Computed values

ScGaAl2N4 [No. 111] was studied in PET-OMat-S (machine-learned potential), where its C44 equals 103.3 GPa, its ν_VRH equals 0.295, its longitudinal wave velocity of the polycrystalline aggregate equals 8.313 km/s, its transverse acoustic velocity vT in polycrystalline form equals 4.480 km/s and its Debye temperature derived from elastic moduli equals 652.0 K.

Within MACE-MPA-0+D3(BJ) (machine-learned potential), HfZr3O8 [Pm] (+2.4% biaxial strain in the (001) plane, other dimensions held) is found to have a strain-induced change in total energy of 15.61 meV per atom and a mean in-plane stress σ∥ (positive = tensile) of 8.169 GPa.

HfZr4N5 [No. 12] was studied in MACE-MPA-0 (machine-learned potential) (remark: without LO-TO splitting), where its highest-frequency Γ mode without LO–TO splitting equals 488 cm^-1.

In4PAs3 [No. 160] (under biaxial strain of +3% in the (0001) plane) was studied in GFN1-xTB (tight binding), where its cell volume per atom equals 28.5 Å³/atom.

Pb2HfSnO6 [No. 99] (ordering with P4mm symmetry, 33% of pairs unlike) was studied in rev-vdW-DF2, where its cell volume per atom equals 14.3 Å³/atom.

InAl2N3 [No. 36] was studied in PET-OMat-S (machine-learned potential), where its isotropic shear modulus μ (Hill approximation) equals 100.4 GPa, its Young's modulus (Voigt–Reuss–Hill average) equals 250.4 GPa, its ν_VRH equals 0.248, its Vickers hardness HV from an empirical formula equals 15.15 GPa, its longitudinal wave velocity of the polycrystalline aggregate equals 7.893 km/s and its transverse acoustic velocity vT in polycrystalline form equals 4.572 km/s.

CsKClI [R3m] (+3.38% shear strain between [1-100] and [0001]) was studied in GGA-PBE, where its strain-induced change in total energy equals 1.349 meV per atom and its shear stress equals 0.288 GPa.

Within PET-OMat-S (machine-learned potential), CdZnSe2 [No. 156] is found to have a cell volume per atom of 26.7 Å³/atom.

Within PET-OMat-S (machine-learned potential), Na2Mn2AsSb [No. 99] (under biaxial strain of -2.25% in the (001) plane) (remark: doubtful: it relaxed to a cell whose proportions differ from the given one's by over 8%) is found to have a cell volume per atom of 19.9 Å³/atom.

Within GGA-PBE, rock-salt YSe [No. 225] (under biaxial strain of -3% in the (001) plane) (remark: without LO-TO splitting) is found to have a highest-frequency Γ mode without LO–TO splitting of 238 cm^-1.

Pb2ZrTiO6 [No. 99] (under biaxial strain of +0.8% in the (001) plane) was studied in GGA-PBEsol, where its cell volume per atom equals 13.5 Å³/atom.

Within GGA-PBE, ScSi2TaO8 [No. 119] (remark: doubtful: it includes the strain energy of another functional's geometry) is found to have a heat of formation of -2.87 eV/atom.

Sr2ZrSnO6 [P4/m] (+2% biaxial strain in the (001) plane) was studied in GGA-PBEsol, where its out-of-plane strain ε⊥ for the (001) orientation equals -1.133 %.

Within GGA-PBEsol, BaSnPCl [No. 160] is found to have a bulk modulus B0 of 25 GPa.

Within rVV10, MgGe2SnO5 [No. 156] (remark: doubtful) is found to have a lattice constant c of 14.80 Å.

LiLaW2Se8 [No. 82] was studied in GGA-PBEsol, where its calculated lowest direct band-gap energy E_dir equals 0.384 eV.

Al2ScIn3N6 [No. 5] was studied in GGA-PBEsol, where its electron effective mass equals 0.20 mₑ.

Within PET-OMat-S (machine-learned potential), ZnO [No. 216] (under biaxial strain of -3% in the (110) plane) (remark: without LO-TO splitting) is found to have a highest-frequency Γ mode without LO–TO splitting of 392 cm^-1. In experiments on unstrained ZnO (P63mc), the highest zone-centre phonon is 551.7 cm⁻¹ (single crystal, 10 K, inelastic neutron scattering).

Pt3PdGe2Si2 [No. 6] (under biaxial strain of +1% in the (001) plane) was studied in SevenNet-0 (machine-learned potential), where its cell volume per atom equals 16.3 Å³/atom.

Within GGA-PBE, Ir3Si [No. 221] (keeping the Ni3Si lattice) is found to have an average distance from each atom to its closest neighbor of 2.479 Å and an average Ir-site bond length (12 nearest neighbors) of 2.479 Å.

cubic perovskite BaRuO3 [Pm-3m] (at 4 GPa) was studied in GGA-PBE (remark: doubtful), where its lowest optical phonon frequency at Γ (imaginary shown as negative) equals 144.8 cm^-1.

CdBiO2Cl [No. 11] (-0.5% strain applied along the [001] axis) was studied in PBE+D3(BJ), where its a equals 6.100 Å, its lattice constant b equals 4.208 Å, its lattice constant c equals 7.567 Å, its density equals 6.766 g/cm3, its average distance from each atom to its closest neighbor equals 2.258 Å and its shortest Cl–X distance (X in the first shell) equals 2.535 Å. As measured, CdBiO2Cl (P21/m) has a = 7.588, b = 4.14, c = 6.059 Å (293 K, powder X-ray diffraction, on the paper's own axes).

NbSSe [No. 186] was studied in optB88-vdW, where its cell volume per atom equals 21.6 Å³/atom.

Within GGA-PBE, CuSn3 [No. 194] (remark: doubtful: it includes the strain energy of another functional's geometry) is found to have a heat of formation of 0.19 eV/atom.